Task: estimate the GGA-PBE result for a film, in (0001) orientation, of TaSi2 (tantalum disilicide) (approximately 9 Å thick, with Mo on the outermost Ta sites).
Answer: ⟨dNN⟩ 2.527 Å, z_max − z_min of the atomic positions 6.682 Å and minimum distance d_min from a substitution site to any atom in the rest of the slab 2.450 Å

Task: estimate the GGA-PBE result for the (110) surface of TiGeSi (space group F222) (4.3 Å film).
Answer: specific surface energy 1.65 J m-2

Q: What does GGA-PBE give for a (11-20)-oriented surface of Cs6O2ICl (space group P-6m2) (thickness t = 16.2 Å)?
A: The specific surface energy is 0.06 J m-2.

Task: estimate the PET-OMat-S+D3(BJ) (machine-learned potential) result for a neutral silicon vacancy (site 1 of 5) in GeSi5N8 (space group Pm) (28-atom supercell, referenced to the pure elements).
Answer: E_f 11.50 eV

Q: What does HSE06@PBE give for GeSn3O8 (space group P3)?
A: The calculated band gap is 3.74 eV.

Task: estimate the GGA-PBEsol result for Li18SbAs5 (space group P-62m).
Answer: electron effective mass 0.28 m_e

Q: What does GGA-PBE give for titanium replacing zirconium in C15 ZrZn2 (1 out of 8) (remark: doubtful)?
A: The DOS near EF (about ±0.4 eV) is 0.965 states/eV per atom.

Task: estimate the GGA-PBEsol result for a (110)-oriented surface of NiSi (nickel monosilicide) (space group Pmmn) (thickness t = 11.0 Å).
Answer: work function Φ 4.84 eV
When NiSi (Pnma) is measured, the work function is 4.84 eV.

Task: estimate the GGA-PBE result for La4Ag8MgIn3 (space group Pm-3m).
Answer: V/N 23.9 Å3/atom

Q: What does r²SCAN give for Ta2WMoS8 (space group Pmm2)?
A: The DOS near EF (about ±0.4 eV) is 0.373 states/eV per atom.

Q: What does WC give for the (11-20) surface of MnZnO2 (space group P-6m2) (3.6 Å film) (remark: not the ground state)?
A: The work function Φ is 3.19 eV.

Task: estimate the HSE06@PBE result for a film, in (110) orientation, of HgTe (mercury telluride) (~7 Å thick).
Answer: E_vac − E_VBM 5.35 eV

Q: What does PET-MAD-S 1.6 (machine-learned potential) give for a (010)-oriented surface of WRuP2 (space group Pmn21) (thickness t = 17.4 Å)?
A: The specific surface energy is 2.41 J m-2.

Task: estimate the HSE result for CrPt3Se8 (space group P2/m).
Answer: calculated band gap 0.00 eV

Task: estimate the HSE06@PBE result for a (0001)-oriented surface of Ga3NO3 (space group P63/m) (thickness t = 4.7 Å).
Answer: E_vac − E_VBM 6.45 eV

Task: estimate the RPBE result for the (0001) surface of hcp Li (space group P63/mmc) (12.7 Å film).
Answer: work function Φ 2.65 eV
As measured, Li (phase not stated) has a work function of 2.9 eV (polycrystal, not well substantiated, field emission).

Task: estimate the GGA-PBE result for gold replacing nickel in HfNi2Si2 (space group I4/mmm) (1 out of 10) (remark: doubtful: it includes the strain energy of another functional's geometry).
Answer: substitution energy E_sub 1.59 eV

Task: estimate the HSE result for an ultrathin sheet of HfSeTe (remark: doubtful).
Answer: electron affinity (EA) 4.61 eV

Q: What does GGA-PBE give for a film, in (110) orientation, of LiAl (lithium aluminide) (approximately 11 Å thick, with Zn on the outermost Li sites)?
A: The ⟨dNN⟩ is 2.725 Å and the minimum distance d_min from a substitution site to any atom in the rest of the slab is 2.751 Å.

Task: estimate the r2SCAN+SOC result for tin replacing niobium (site 4 of 5) in Zr2TaNb5N5 (space group Pmm2) (1 out of 10) (remark: doubtful: it includes the strain energy of another functional's geometry).
Answer: substitution energy E_sub 3.99 eV

Q: What does AM05 give for W2Al2BiSb (space group Amm2) (remark: doubtful: it includes the strain energy of another functional's geometry)?
A: The mixing energy relative to WAlBi and WAlSb in the I4mm structure is 12.74 meV/atom.

Task: estimate the r²SCAN result for a (100)-oriented surface of Zr5C2N3 (space group C2/m) (thickness t = 14.6 Å) (remark: doubtful: it includes the strain energy of another functional's geometry).
Answer: specific surface energy 1.99 J m-2

Task: estimate the HSE03 result for a neutral Zn-on-Cd antisite (site 1 of 2) in Mg2Cd2ZnTe5 (space group Cm) (30-atom cell).
Answer: calculated maximum gap around the Fermi energy 1.980 eV and calculated gap between the highest occupied and lowest unoccupied levels 1.980 eV

Task: estimate the vdW-DF-cx result for InBP2 (space group P3m1).
Answer: DOS near EF (about ±0.4 eV) 0.136 states/eV per atom

Task: estimate the PET-OMat-S (machine-learned potential) result for Mg2CdPI2Cl (space group P4/mmm).
Answer: V/N 27.0 Å3/atom

Q: What does GGA-PBEsol give for a (100)-oriented surface of LaCo2Ge2 (space group I4/mmm) (thickness t = 6.0 Å)?
A: The specific surface energy is 1.72 J m-2.

Q: What does DFT-LDA give for Cs2AlGaS4 (space group C2)?
A: The formation energy is -1.32 eV/atom.

Q: What does GGA-PBEsol give for a neutral germanium vacancy (site 2 of 2) in Ge3Si3N8 (space group C2) (supercell of 28 atoms)?
A: The calculated maximum gap around the Fermi energy is 2.135 eV and the calculated gap between the highest occupied and lowest unoccupied levels is 0.000 eV.

Task: estimate the LDA+SOC result for an ultrathin sheet of epsilon-gallium selenide (1 monolayer).
Answer: E_vac − E_VBM 6.04 eV
Measurements on GaSe (P-6m2) find an ionisation energy of 5.4 eV (ultraviolet photoemission in ultrahigh vacuum).

Task: estimate the GGA-PBE result for a neutral Ca interstitial in rock-salt CaTe (space group Fm-3m) (32-atom cell).
Answer: greatest distance moved by any host atom 0.431 Å

Task: estimate the GGA-PBE result for HfNF (space group P-1).
Answer: unit cell dimension a 5.585 Å, b 5.620 Å, lattice constant c 5.802 Å, ρ 8.467 g/cm^3, ⟨dNN⟩ 2.077 Å and minimum distance between any two atoms 2.002 Å

Q: What does GGA-PBE give for a (10-11)-oriented surface of In (indium) (space group R-3m) (thickness t = 14.4 Å)?
A: The calculated band gap is 0.00 eV.
In the lab, bulk In (I4/mmm) shows a band gap of 0 eV (a metal, no gap).